Computed values

ordered Ba₀.₅Ca₀.₅NiSi [No. 99], K at the Ba position, 1 in every 4 substituted
functional: HSE
density of states within about 0.4 eV of the Fermi energy: 0.510 states/eV per atom

Zr6RuTe2 [P31m], neutral Ru-on-Zr antisite (14-fold site), 27-atom cell, from the pure elements
functional: GGA-PBEsol
defect formation energy: 1.5 eV

CuMgSi [No. 157], neutral Mg-site vacancy, pure-element reservoirs, 27-atom supercell
functional: PET-OMat-S (machine-learned potential)
defect formation energy: 1.4 eV

Zn₈PdCa₃ [No. 12]
functional: HSE
remark: doubtful: it includes the strain energy of another functional's geometry
formation enthalpy: -0.3 eV/atom

Ru₆V₅Si [No. 65]
functional: HSE
remark: doubtful: it includes the strain energy of another functional's geometry
formation enthalpy: -0.5 eV/atom

ordered In₀.₂Ga₀.₈P₀.₆As₀.₄ [No. 119], Ge at the As position, 1 in every 6 substituted
functional: SevenNet-l3i5 (machine-learned potential)
substitutional energy: 0.8 eV

ordered Hf₅.₅Zr₀.₅FeNi [No. 38]
functional: PET-OMat-S (machine-learned potential)
formation enthalpy: -0.2 eV/atom

WC-type molybdenum phosphide
functional: GGA-PBEsol
density of states within about 0.4 eV of the Fermi energy: 0.396 states/eV per atom

Zn₂Au₃Ti [No. 123], (110) surface, thickness t = 8.6 Å
functional: WC
total magnetic moment per atom: 0.2 μ_B/atom

ordered InAs₀.₂Sb₀.₈ [No. 8], (010) surface, thickness t = 9.1 Å
functional: HSE
calculated electronic band gap: 1.4 eV

ordered InTe₀.₂₅Se₀.₃₇₅S₀.₃₇₅ [No. 8], 2D sheet, 2-layer stack
functional: DFT-LDA
calculated smallest direct gap: 0.763 eV

tetragonal hafnium oxide
functional: SevenNet-l3i5 (machine-learned potential)
average volume per atom: 11 Å³/atom
experimental value: HfO2 (P21/c): volume 11.53 Å³/atom (diffraction)

AlAu₂Sr₂ [No. 43], (100) surface, thickness t = 5.4 Å
functional: DFT-LDA
work function Φ: 2.3 eV

Co₃ZrSc₂ [No. 123], Hf at the Sc position, 1 in every 8 substituted
functional: r2SCAN+rVV10
density of states within about 0.4 eV of the Fermi energy: 0.403 states/eV per atom
electron spin polarization in an energy window around EF: 42.60 %
net magnetic moment of the simulation cell (spin only): 6.378 μB
maximum site-projected spin moment: 1.237 μB

KZrTe2 [R3m]
functional: GGA-PBEsol
minimum optical phonon frequency ω_min at the Γ point (imaginary modes negative): 93.67 cm⁻¹

Ca2Nb2O7 [C2/m], (110) surface, 16.4 Å film
functional: GGA-PBEsol
E_surf: 0.7 J m-2